Calculated properties

Q: What does PET-OMat-S (machine-learned potential) give for Cd2Pt2FeCr in R3m (remark: not the ground state; without LO-TO splitting)?
A: The highest optical phonon frequency at Γ is 190 cm-1.

Q: What does PBEsol give for a two-dimensional structure of TaTeSe (constrained to the MoTeSe lattice)?
A: The work function is 4.9 eV.

Q: What does r2SCAN+D3(BJ)-ATM give for AlScN2 in R-3m (remark: without LO-TO splitting)?
A: The highest optical phonon frequency at Γ is 708 cm-1.

Q: What does SCAN give for B6O in R-3m?
A: The calculated bandgap is 2.1 eV.

Task: estimate the BLYP result for wurtzite InAs in P63mc (remark: doubtful).
Answer: arithmetic mean of the Voigt and Reuss shear moduli 22.26 GPa, VRH-averaged elastic modulus E 55.91 GPa, elastic stiffness c11 69.47 GPa, elastic stiffness c12 27.21 GPa, elastic stiffness c13 16.77 GPa and elastic stiffness c33 83.27 GPa
Experiment gives InAs (F-43m) a shear modulus of 28 GPa and a Young's modulus of 74 GPa.

Task: estimate the PBEsol result for PtNi3Ge4 in Pm (+0.75% biaxial strain in the (100) plane).
Answer: longest center-to-vertex distance in the Ni coordination polyhedron 2.876 angstrom and relative change in the (100) interplanar spacing -0.749 %

Q: What does PBEsol give for TaNa2SbO6 in Fm-3m (at p = 12 GPa)?
A: The minimum optical phonon frequency ω_min at the Γ point (imaginary modes negative) is -187.0 cm-1.

Task: estimate the PBE+U result for HfNF in F-43m (remark: without LO-TO splitting).
Answer: highest optical phonon frequency at Γ 531 cm-1

Q: What does PBEsol give for Cu3Au-type Cu3Pd (Pm-3m starting model) (remark: doubtful: it includes the strain energy of another functional's geometry)?
A: The ΔE relative to P4/mmm (form 1) is 3.22 meV/atom.

Q: What does PBE give for MnCuSb in I-4m2?
A: The mean atomic volume is 19 Å3/atom.

Q: What does LDA give for GeSiO4 in C2 (remark: doubtful: it includes the strain energy of another functional's geometry)?
A: The heat of formation is -2.4 eV/atom.

Task: estimate the PBE result for AlScInN3 in P3m1.
Answer: elastic stiffness c13 87.54 GPa, elastic stiffness c33 416.8 GPa, elastic stiffness c44 101.7 GPa, ν (Hill average) 0.256, longitudinal sound speed in the polycrystalline material 7.812 km/s and shear sound speed (polycrystalline) 4.475 km/s

Q: What does PET-OMAD-S (machine-learned potential) give for Ga8PAs6Sb in Pmm2?
A: The K0 is 63 GPa.

Task: estimate the PBE result for Al2AsSb in P-4m2.
Answer: K0 57 GPa

Task: estimate the PW91 result for tetragonal perovskite SRO in I4/mcm (+2.25% (001) biaxial strain).
Answer: net spin moment 0.2 μB per atom
In experiments on unstrained SrRuO3 (orthorhombic perovskite, Pnma), the saturation moment per atom is 0.32 μB (single crystal, magnetization).

Q: What does r2SCAN give for rock-salt cesium bromide in Fm-3m?
A: The mean atomic volume is 49 Å3/atom.